Calculated properties

| formula | space group | case | lab value | functional | atomic volume [A^3/atom] |
|---|---|---|---|---|---|
| LaSb5O12 | #166 | +2.4% biaxial strain in the (0001) plane | unstrained LaSb5O12 (R-3m): volume 13.96 Å³/atom (293 K, diffraction) | DFT-PBEsol | 15 |
| Ti3TaSi8 | #25 | - | - | MACE-MPA-0 (machine-learned potential) | 14 |